DFT (r2SCAN) run on cubic TiOs2Zn (Fm-3m, No. 225) finished: V/N = 14.1 Å³ per atom
DFT (r2SCAN) run on orthorhombic MnNiAl2 (Pmma, No. 51) finished: V/N = 12.8 Å³ per atom
optB86b-vdW run on ice XI (water) finished: V/N = 9.9 Å³ per atom; vs lab value: volume 10.72 Å³/atom (diffraction)
DFT (r2SCAN) run on monoclinic LaBeSbO5 (C2/c, No. 15) finished: V/N = 12.2 Å³ per atom
DFT (r2SCAN) run on trigonal GdAu3O6 (P-3m1, No. 164) finished: V/N = 14.4 Å³ per atom
DFT (r2SCAN) run on monoclinic TiTaO3N (P21, No. 4) finished: V/N = 10.2 Å³ per atom
DFT (r2SCAN) run on cubic TaNb6Al (Pm-3, No. 200) finished: V/N = 17.9 Å³ per atom
r2SCAN+rVV10 run on Ge3TeSe2 (P-3m1) finished: V/N = 25.2 Å³ per atom
DFT (r2SCAN) run on cubic CaY2O4 (Fd-3m, No. 227) finished: V/N = 15.8 Å³ per atom
DFT (r2SCAN) run on trigonal Sc3MgZr4CrTc15 (P3m1, No. 156) finished: V/N = 16.7 Å³ per atom
r2SCAN+U run on TiB2O5 (R3m) finished: V/N = 9.8 Å³ per atom
DFT (r2SCAN) run on GaAl3O6 (Ia-3) finished: V/N = 9.1 Å³ per atom
rev-vdW-DF2 run on triclinic Be2B3C2N7 (P1, No. 1) finished: V/N = 9.0 Å³ per atom
SCAN run on trigonal CuGe3Si (P-3m1, No. 164) finished: V/N = 19.6 Å³ per atom
r2SCAN+rVV10 run on Cu6Mn13Al5Te24 (C222) finished: V/N = 28.9 Å³ per atom
DFT (r2SCAN) run on NbOsSn (F-43m) finished: V/N = 20.1 Å³ per atom
r2SCAN+U run on monoclinic MgNiP2O7 (P21, No. 4) finished: V/N = 11.7 Å³ per atom
r2SCAN+U run on orthorhombic Mg3VO4 (Cmmm, No. 65) finished: V/N = 9.5 Å³ per atom
r2SCANh run on rhombohedral bismuth indate (R3c, No. 161) finished: V/N = 14.4 Å³ per atom; vs lab value: BiInO3 (Pna21): volume 13.99 Å³/atom (diffraction)
DFT (PBEsol) run on tetragonal Sc2HfTaRu4 (P4/mmm, No. 123) finished: V/N = 15.9 Å³ per atom
DFT (r2SCAN) run on monoclinic Mg5ZnSb4 (Pm, No. 6) finished: V/N = 25.4 Å³ per atom
DFT (r2SCAN) run on Mn2Fe3Ni3 (R3m) finished: V/N = 12.0 Å³ per atom
r2SCAN+rVV10 run on rhombohedral Bi3As (R-3m, No. 166) finished: V/N = 31.8 Å³ per atom
DFT (r2SCAN) run on trigonal Cr2B5 (P-3m1, No. 164) finished: V/N = 7.5 Å³ per atom